Q: What does optB86b-vdW give for NbWAl6 (space group P4/mmm) (at 16 GPa)?
A: The density of states within about 0.2 eV of the Fermi energy is 0.408 states/eV per atom.

Q: What does DFT (PBE) give for Mo6TiPt (space group Pm-3) (remark: doubtful)?
A: The density of states within about 0.2 eV of the Fermi energy is 0.485 states/eV per atom.

Task: estimate the DFT (PBE) result for monoclinic MnFeCo₂ (space group P2/m, monoclinic) (remark: doubtful).
Answer: density of states within about 0.2 eV of the Fermi energy 1.006 states/eV per atom

Task: estimate the DFT (PBE) result for tetragonal Fe₃Co₂ (space group I4/mmm, tetragonal) (+2.25% (001) biaxial strain) (remark: doubtful).
Answer: density of states within about 0.2 eV of the Fermi energy 1.504 states/eV per atom, spin polarisation in the vicinity of the Fermi level -33.67 % and maximum site-projected spin moment 2.576 Bohr magnetons

Task: estimate the PBE+D3(BJ) result for cubic bismuth monoselenide (space group F4̄3m, cubic).
Answer: density of states within about 0.2 eV of the Fermi energy 0.722 states/eV per atom, average band velocity magnitude at E_F 6.268 10⁵ m/s and E − E(P3̄m1) 468.4 meV atom⁻¹

Q: What does r2SCAN meta-GGA give for orthorhombic Ti₃Co₂NiSi₃ (space group Amm2, orthorhombic) (+2.25% (001) biaxial strain)?
A: The density of states within about 0.2 eV of the Fermi energy is 0.644 states/eV per atom.

Q: What does DFT (PBE) give for full-Heusler MnFe₂Si?
A: The density of states within about 0.2 eV of the Fermi energy is 0.997 states/eV per atom, the average band velocity magnitude at E_F is 1.341 10⁵ m/s, the spin polarisation in the vicinity of the Fermi level is 98.14 % and the maximum site-projected spin moment is 2.337 Bohr magnetons.

Q: What does DFT (PBEsol) give for tetragonal BaSrRuO₄ (space group I4mm, tetragonal)?
A: The density of states within about 0.2 eV of the Fermi energy is 0.524 states/eV per atom.

Task: estimate the rev-vdW-DF2 result for orthorhombic ordered RuCl₁.₅Br₁.₅ (space group Amm2, orthorhombic) (uniaxial [100] strain of +1%).
Answer: density of states within about 0.2 eV of the Fermi energy 0.744 states/eV per atom, energy difference ΔE with respect to the unstrained lattice 0.603 meV atom⁻¹ and applied uniaxial stress (σ > 0 for tension) 0.971 GPa

Task: estimate the r2SCAN meta-GGA result for tetragonal Na₄PtO₄ (space group I4/m, tetragonal).
Answer: density of states within about 0.2 eV of the Fermi energy 1.042 states/eV per atom

Q: What does DFT (PBE) give for cubic strontium (space group Im3̄m, cubic) (+1.6% biaxial strain in (001), no Poisson relaxation)?
A: The density of states within about 0.2 eV of the Fermi energy is 1.211 states/eV per atom.

Task: estimate the DFT (PBEsol) result for L21 Co₂MnGa.
Answer: density of states within about 0.2 eV of the Fermi energy 0.543 states/eV per atom, average band velocity magnitude at E_F 1.920 10⁵ m/s, spin polarisation in the vicinity of the Fermi level 76.17 % and maximum site-projected spin moment 2.659 Bohr magnetons
Experiment gives Co2MnGa (Fm-3m) an ordered moment of 3 μB (L21, for Mn).

Q: What does RPBE give for trigonal TiWC (space group P3m1, trigonal) (at p = 10 GPa)?
A: The density of states within about 0.2 eV of the Fermi energy is 0.306 states/eV per atom and the average band velocity magnitude at E_F is 2.232 10⁵ m/s.

Q: What does DFT (PBEsol) give for orthorhombic ScNbSn₄ (space group F222, orthorhombic)?
A: The density of states within about 0.2 eV of the Fermi energy is 0.407 states/eV per atom.

Task: estimate the r2SCAN meta-GGA result for monoclinic CoAu₂Cu (space group C2/m, monoclinic) (at p = 3 GPa).
Answer: density of states within about 0.2 eV of the Fermi energy 0.479 states/eV per atom, spin polarisation in the vicinity of the Fermi level -49.13 % and maximum site-projected spin moment 2.059 Bohr magnetons

Q: What does r2SCAN meta-GGA give for alpha-Zr (space group P63/mmc)?
A: The density of states within about 0.2 eV of the Fermi energy is 0.849 states/eV per atom and the average band velocity magnitude at E_F is 3.762 10⁵ m/s.

Q: What does DFT (PBE) give for tetragonal K₂AuGaI₆ (space group P4/mmm, tetragonal) (fixed K₂AuInI₆ cell) (remark: doubtful)?
A: The density of states within about 0.2 eV of the Fermi energy is 0.135 states/eV per atom.

Task: estimate the DFT (PBEsol) result for orthorhombic TiNbSi₄ (space group F222, orthorhombic) (+1.5% biaxial strain in (100), no Poisson relaxation).
Answer: density of states within about 0.2 eV of the Fermi energy 0.276 states/eV per atom, energy difference ΔE with respect to the unstrained lattice 8.054 meV atom⁻¹ and ⟨σ_∥⟩ (tension positive) 6.132 GPa

Task: estimate the DFT (PBEsol) result for ZrTiSi2 (space group Pmn21).
Answer: density of states within about 0.2 eV of the Fermi energy 0.302 states/eV per atom

Q: What does DFT (PBE) give for trigonal CoAgAl (space group P3m1, trigonal) (fixed CoCuAl cell)?
A: The density of states within about 0.2 eV of the Fermi energy is 0.691 states/eV per atom, the average band velocity magnitude at E_F is 3.619 10⁵ m/s, the spin polarisation in the vicinity of the Fermi level is -21.96 %, the maximum site-projected spin moment is 0.723 Bohr magnetons, the unscreened plasma energy averaged over polarisation directions is 5.206 eV and the in-plane Drude plasma frequency is 5.111 eV.

Task: estimate the RPBE result for orthorhombic W₂PtNi (space group Pmmm, orthorhombic).
Answer: density of states within about 0.2 eV of the Fermi energy 0.828 states/eV per atom and average band velocity magnitude at E_F 3.447 10⁵ m/s

Q: What does r2SCAN meta-GGA give for hcp gold?
A: The density of states within about 0.2 eV of the Fermi energy is 0.288 states/eV per atom and the average band velocity magnitude at E_F is 13.42 10⁵ m/s.

Q: What does r2SCAN+rVV10 give for trigonal ordered NbS₀.₅Se₁.₅ (space group P3m1, trigonal)?
A: The density of states within about 0.2 eV of the Fermi energy is 0.872 states/eV per atom.

Q: What does r2SCAN meta-GGA give for tetragonal ordered Zr₀.₅Ti₀.₅N (space group P4/mmm, tetragonal) (uniaxial [001] strain of -0.5%)?
A: The density of states within about 0.2 eV of the Fermi energy is 0.411 states/eV per atom.

Q: What does rev-vdW-DF2 give for Na (space group Im-3m)?
A: The density of states within about 0.2 eV of the Fermi energy is 0.448 states/eV per atom and the average band velocity magnitude at E_F is 10.96 10⁵ m/s.

Q: What does DFT (PBEsol) give for tetragonal Ba122 (+3% biaxial strain in (001), no Poisson relaxation)?
A: The density of states within about 0.2 eV of the Fermi energy is 0.560 states/eV per atom, the energy difference ΔE with respect to the unstrained lattice is 21.51 meV atom⁻¹ and the ⟨σ_∥⟩ (tension positive) is 5.809 GPa.

Q: What does DFT (PBE) give for B20-type manganese monogermanide?
A: The density of states within about 0.2 eV of the Fermi energy is 0.579 states/eV per atom, the spin polarisation in the vicinity of the Fermi level is -0.74 % and the maximum site-projected spin moment is 1.980 Bohr magnetons.
When it is measured, the ordered moment is 1.83 μB (B20 cubic, for Mn, 10 K, neutron powder diffraction).

Task: estimate the DFT-LDA result for tetragonal Sn₂CSi (space group P4̄m2, tetragonal).
Answer: density of states within about 0.2 eV of the Fermi energy 0.109 states/eV per atom

Task: estimate the DFT-LDA result for RbMnTe2 (space group I-4m2) (+1.5% biaxial strain in the (001) plane).
Answer: density of states within about 0.2 eV of the Fermi energy 0.434 states/eV per atom, average band velocity magnitude at E_F 3.804 10⁵ m/s, spin polarisation in the vicinity of the Fermi level 92.89 %, maximum site-projected spin moment 3.915 Bohr magnetons and ⟨σ_∥⟩ (tension positive) 0.186 GPa

Q: What does DFT-LDA give for tetragonal ordered Sr₀.₅Ca₀.₅CrBi₂ (space group P4mm, tetragonal) (remark: not the ground state; doubtful)?
A: The density of states within about 0.2 eV of the Fermi energy is 0.500 states/eV per atom.

Q: What does r2SCAN meta-GGA give for rhombohedral TiNbRu₄Al₂ (space group R3̄m, rhombohedral) (+0.5% (0001) biaxial strain)?
A: The density of states within about 0.2 eV of the Fermi energy is 0.537 states/eV per atom, the energy difference ΔE with respect to the unstrained lattice is 0.921 meV atom⁻¹ and the ⟨σ_∥⟩ (tension positive) is 1.981 GPa.

Q: What does DFT-LDA give for copper?
A: The density of states within about 0.2 eV of the Fermi energy is 0.287 states/eV per atom and the average band velocity magnitude at E_F is 11.18 10⁵ m/s.